GGA-PBE predicts that TiMoN₂ (No. 156) has a cell volume per atom of 12.0 Å^3/atom.
GGA-PBEsol predicts that LiBGeO4 (I-4) (+2.4% biaxial strain in the (001) plane) has a cell volume per atom of 10.3 Å^3/atom. In experiments on unstrained LiBGeO4 (I-4), the volume is 9.99 Å³/atom (diffraction).
GGA-PBE predicts that CdZnSSe (No. 156) has a cell volume per atom of 24.6 Å^3/atom.
LDA predicts that Sn₅Ge₃ (No. 215) has a cell volume per atom of 28.7 Å^3/atom.
LDA gives Ti2SiGe3 (P3m1) a cell volume per atom of 18.6 Å^3/atom.
GGA-PBEsol gives SnSiO4 (Cmmm) (+1% biaxial strain in the (010) plane) a cell volume per atom of 10.1 Å^3/atom.
LDA gives cinnabar-type mercuric selenide a cell volume per atom of 24.2 Å^3/atom. In experiments on HgSe (F-43m), the volume is 28.15 Å³/atom (diffraction).
GGA-PBE gives ScCuCo₂S₄ (No. 123) a cell volume per atom of 15.6 Å^3/atom.
GGA-PBEsol gives LN (No. 33) ((001)-plane biaxial strain: +2.4%) a cell volume per atom of 10.9 Å^3/atom. Experimentally, unstrained LiNbO3 (R3c) has a volume of 10.62 Å³/atom (293 K, diffraction).
PET-MAD-S 1.6 (machine-learned potential) predicts that Ni₂GeSi (No. 11) (external pressure of 4 GPa) has a cell volume per atom of 12.3 Å^3/atom.
GFN1-xTB (tight binding) predicts that ZrGeSi4N8 (F-43m) has a cell volume per atom of 9.8 Å^3/atom.
r²SCAN predicts that Ta₃Si (No. 86) (+0.8% axial strain in the [001] direction) has a cell volume per atom of 16.8 Å^3/atom.
GGA-PBEsol gives CrWN₂ (No. 25) (-1% axial strain in the [010] direction) a cell volume per atom of 9.0 Å^3/atom.
PET-MAD-S 1.6 (machine-learned potential) predicts that magnesium dicarbide (No. 139) has a cell volume per atom of 12.4 Å^3/atom.
r²SCAN predicts that CdZnTe₂ (No. 156) ((0001)-plane biaxial strain: +1%) has a cell volume per atom of 32.0 Å^3/atom.
GGA-PBEsol gives CsK (Pm-3m) (-2% biaxial strain in the (001) plane) a cell volume per atom of 88.6 Å^3/atom.
GGA-PBE predicts that ScGaN₂ (No. 156) ((112̄0)-plane biaxial strain: +1%) has a cell volume per atom of 13.4 Å^3/atom.
rVV10 gives Ge₂InGaTe₅ (No. 156) a cell volume per atom of 29.7 Å^3/atom.
PET-OMat-S (machine-learned potential) predicts that quartz-type germanium oxide ((101̄0)-plane biaxial strain: -1%) has a cell volume per atom of 14.2 Å^3/atom. As measured, unstrained GeO2 (P3121) has a volume of 13.54 Å³/atom (298 K, diffraction).
revPBE gives wurtzite zinc(II) sulfide (No. 186) ((0001)-plane biaxial strain: -2.4%) a cell volume per atom of 19.9 Å^3/atom. As measured, unstrained ZnS (P63mc) has a volume of 19.81 Å³/atom (diffraction).
GGA-PBEsol predicts that rock-salt PbTe (Fm-3m) has a cell volume per atom of 33.3 Å^3/atom. In the lab, it shows a volume of 33.61 Å³/atom (298 K, diffraction).
PET-OMat-S (machine-learned potential) predicts that pyrite-type platinum diphosphide (No. 205) has a cell volume per atom of 15.8 Å^3/atom. In the lab, it shows a volume of 15.40 Å³/atom (diffraction).
PET-OMat-S (machine-learned potential) gives FeCuSi₄ (No. 166) a cell volume per atom of 13.6 Å^3/atom.
PET-MAD-S 1.6 (machine-learned potential) gives YGa₂N₃ (No. 164) a cell volume per atom of 11.0 Å^3/atom.